{"formula": "ZnIn2SiO6", "sg": "R3, #146", "xc": "DFT-r2SCAN", "total (electronic + ionic) dielectric constant": 14.9}
{"formula": "Ti2RuZn", "sg": "P4/mmm", "xc": "DFT-r2SCAN", "electronic density of states near the Fermi level (within about 0.2 eV) [states/eV per atom]": 0.401, "avg. Fermi velocity v_F [10⁵ m/s]": 3.149, "ħω_p (directional average) [eV]": 2.982, "Drude plasma frequency for light polarized in the basal plane [eV]": 2.821, "bare c-axis plasma frequency ω_p,c [eV]": 3.279, "ρ_0λ averaged over transport directions [10⁻¹⁶ Ω m²]": 22.49}
{"formula": "Mn3Mo", "sg": "Immm", "xc": "DFT-PBEsol", "min. optical phonon freq. at Γ (imag. as negative) [cm^-1]": 142.3}
{"formula": "AlN (aluminium nitride)", "measured": "volume = 10.43 Å³/atom (diffraction)", "xc": "DFT-r2SCAN", "average volume per atom [Å^3/atom]": 10.4}
{"formula": "MnZnTe2", "sg": "P-4m2, #115", "xc": "r²SCAN+rVV10", "magnetic moment per atom [μ_B/atom]": 0.00}
{"formula": "TaNbRh2In", "sg": "Cmcm", "xc": "PET-OMat-S (machine-learned potential)", "Voigt–Reuss–Hill shear modulus [GPa]": 37.38, "Hill-averaged Young's modulus [GPa]": 103.2, "frequency of the highest optical mode at Γ in the computed cell [cm^-1]": 229.5, "energy relative to the composition-weighted average of Ta2Rh2In and Nb2Rh2In in their I4/mmm forms [meV per atom]": -1.318, "Hill-averaged Poisson ratio": 0.381, "longitudinal wave velocity of the polycrystalline aggregate [km s⁻¹]": 4.116}
{"formula": "OsPdBi", "sg": "F-43m, #216", "xc": "PBEsol+SOC", "electronic density of states near the Fermi level (within about 0.2 eV) [states/eV per atom]": 0.624, "avg. Fermi velocity v_F [10⁵ m/s]": 4.863, "Voigt–Reuss–Hill shear modulus [GPa]": 24.57, "Hill-averaged Young's modulus [GPa]": 69.86, "C11 [GPa]": 169.0, "C12 [GPa]": 138.8}
{"formula": "Sc6AlGaSi4", "sg": "C2/m, #12", "case": "+1.6% biaxial strain in the (001) plane, other dimensions held", "xc": "DFT-r2SCAN", "remark": "without LO-TO splitting", "maximum zone-center phonon frequency (no LO-TO splitting) [cm^-1]": 377}
{"formula": "Rb4ClBr3", "sg": "Pm-3m, #221", "xc": "DFT-PBEsol", "electron effective mass [m₀]": 0.38}
{"formula": "Ca2SnF8", "sg": "C2/m, #12", "xc": "DFT-PBEsol", "average volume per atom [Å^3/atom]": 13.8}
{"formula": "Sr4AsBiO", "sg": "I4mm, #107", "xc": "r²SCAN+D3(BJ)-ATM", "electron effective mass [m₀]": 0.26}
{"formula": "Au2HgSiTe4", "sg": "I-42m, #121", "xc": "DFT-HSE06", "theoretical energy gap [eV]": 0.00}
{"formula": "LiK2Rb2F5", "sg": "C2/m", "xc": "DFT-r2SCAN", "remark": "without LO-TO splitting", "maximum zone-center phonon frequency (no LO-TO splitting) [cm^-1]": 381}
{"formula": "Ta3Ru", "sg": "P4/mmm, #123", "xc": "DFT-HSE06", "theoretical energy gap [eV]": 0.00}
{"formula": "CrGaV2O8", "sg": "C2/m, #12", "xc": "DFT-r2SCAN", "average nearest-neighbor distance at the 6-coordinate Cr site [Å]": 1.981}
{"formula": "RbLiHgTe2", "sg": "I-4m2, #119", "xc": "DFT-r2SCAN", "average volume per atom [Å^3/atom]": 32.6}
{"formula": "Ba2AlIn3Se4Te4", "sg": "Pm, #6", "xc": "DFT-PBEsol", "average volume per atom [Å^3/atom]": 33.3}
{"formula": "TiMo2Al", "sg": "F-43m, #216", "xc": "EAM (force field)", "Voigt–Reuss–Hill shear modulus [GPa]": 51.84, "Hill-averaged Young's modulus [GPa]": 138.1, "C11 [GPa]": 183.4, "C12 [GPa]": 113.7, "C44 [GPa]": 67.63, "Hill-averaged Poisson ratio": 0.332}
{"formula": "InGaAlAs3", "sg": "Cc, #9", "xc": "PBE0", "theoretical minimum vertical band gap [eV]": 2.010}
{"formula": "RuSi2", "sg": "P4/mmm, #123", "xc": "PBEsol+DMFT", "long-time d-shell moment in the paramagnet (maximum over sites) [μB]": 0.057, "largest instantaneous d-shell magnetic moment [μB]": 1.394, "quasiparticle mass renormalization": 1.080}
{"formula": "BaMgAu2Sn", "sg": "I-4m2, #119", "xc": "DFT-PBEsol", "average volume per atom [Å^3/atom]": 24.9}
{"formula": "HfTi4Se10", "sg": "P-3m1", "case": "on the lattice of HfZr4Se10", "xc": "DFT-r2SCAN", "theoretical energy gap [eV]": 0.17}
{"formula": "InAl3P4", "sg": "Amm2, #38", "case": "at 6 GPa", "xc": "vdW-DF3-opt2", "average volume per atom [Å^3/atom]": 20.4}
{"formula": "CsRbLi4I6", "sg": "C2/m, #12", "xc": "DFT-PBEsol", "theoretical minimum vertical band gap [eV]": 3.648}